Simulation summary

r²SCAN gives Tl₂TiO₃ (space group Pnma) a unit-cell parameter a of 12.74 angstrom, a b-axis lattice constant of 3.834 angstrom, a cell parameter along the c axis of 9.859 angstrom, a calculated density of 6.959 g/cm3, an average nearest-neighbor distance ⟨d_NN⟩ of 2.061 angstrom and a closest atom–atom distance of 1.804 angstrom.
r²SCAN gives a niobium substitutional on zirconium (Nb_Zr) (next to 1 Al, 12 Ni and 3 Zr) in Zr₃Ni₈Al (space group Cm) (1 out of 9) a unit-cell parameter a of 8.341 angstrom, a b-axis lattice constant of 4.816 angstrom, a cell parameter along the c axis of 8.358 angstrom, a mean dopant–neighbour distance over the 16 closest atoms of 2.859 angstrom and a volumetric strain based on volume per atom of -0.648 %.
r²SCAN gives Hf₂Ta₂C₃ (space group P1̄) a unit-cell parameter a of 3.226 angstrom, a b-axis lattice constant of 5.486 angstrom and a cell parameter along the c axis of 5.643 angstrom.
r²SCAN gives Na substituting for Lu in zircon-type LuVO4 (space group I41/amd) (1 in 6) a unit-cell parameter a of 7.041 angstrom, a cell parameter along the c axis of 6.238 angstrom, a mean dopant–neighbour distance over the 8 closest atoms of 2.427 angstrom and a volumetric strain based on volume per atom of 1.079 %.
GGA-PBEsol predicts that GdTl9Te6 (space group I4/m) has a unit-cell parameter a of 8.783 angstrom and a cell parameter along the c axis of 13.02 angstrom. As measured, GdTl9Te6 (I4/m) has a = 8.87, c = 13.066 Å (295 K, powder X-ray diffraction).
r²SCAN gives TaVGa (space group Imma) a unit-cell parameter a of 4.941 angstrom, a b-axis lattice constant of 5.054 angstrom, a cell parameter along the c axis of 7.252 angstrom, a calculated density of 11.06 g/cm3, an average nearest-neighbor distance ⟨d_NN⟩ of 2.639 angstrom and a mean Ga–neighbor distance (6 nearest neighbors) of 2.530 angstrom.
r²SCAN gives S substituting for N in Ti5Ge3N (space group P63/mcm) (1 in 4) a unit-cell parameter a of 7.513 angstrom, a cell parameter along the c axis of 5.351 angstrom, a mean dopant–neighbour distance over the 6 closest atoms of 2.382 angstrom and a volumetric strain based on volume per atom of 2.590 %.
r²SCAN predicts that Mg₅Au₆Ga (space group C2/m) has a unit-cell parameter a of 7.928 angstrom, a b-axis lattice constant of 13.91 angstrom and a cell parameter along the c axis of 4.627 angstrom.
r2SCAN+D3(BJ) gives a lead substitutional on gallium (Pb_Ga) (site 1 of 8) in Ga₈TeSe₄S₃ (space group P3m1) (1 out of 24) a unit-cell parameter a of 3.764 angstrom, a cell parameter along the c axis of 31.94 angstrom, a mean dopant–neighbour distance over the 4 closest atoms of 2.756 angstrom and a volumetric strain based on volume per atom of 1.712 %.
r²SCAN predicts that Au₂Cu₃Al₂ (space group C2/m) has a unit-cell parameter a of 8.902 angstrom, a b-axis lattice constant of 3.513 angstrom, a cell parameter along the c axis of 6.339 angstrom, a calculated density of 10.75 g/cm3, an average nearest-neighbor distance ⟨d_NN⟩ of 2.580 angstrom and a ∠(a, c) of the conventional cell of 95.71 degrees.
r²SCAN gives CdZn₃O₄ (space group Pm) a unit-cell parameter a of 5.757 angstrom, a b-axis lattice constant of 3.307 angstrom and a cell parameter along the c axis of 10.76 angstrom.
r²SCAN predicts that perovskite LaZrNO₂ has a unit-cell parameter a of 5.778 angstrom, a b-axis lattice constant of 8.491 angstrom and a cell parameter along the c axis of 5.742 angstrom.